Simulation summary

Task: estimate the optB86b-vdW result for the (010) face of InSb (indium monoantimonide) in Pmmn (t_film = 6.1 Å) (remark: doubtful: it includes the strain energy of another functional's geometry).
Answer: surface energy γ 0.5 J/m²

Task: estimate the r²SCAN result for fcc platinum.
Answer: aggregate compressional wave velocity VP 4.045 km s⁻¹, transverse elastic wave velocity in the polycrystal 1.619 km s⁻¹ and Debye temperature from elastic constants 219.9 K
In the lab, Pt (Fm-3m) shows a longitudinal speed of sound of 3.96 km/s (298 K), a transverse speed of sound of 1.67 km/s (298 K) and a Debye temperature of 225 K (fcc, 298 K).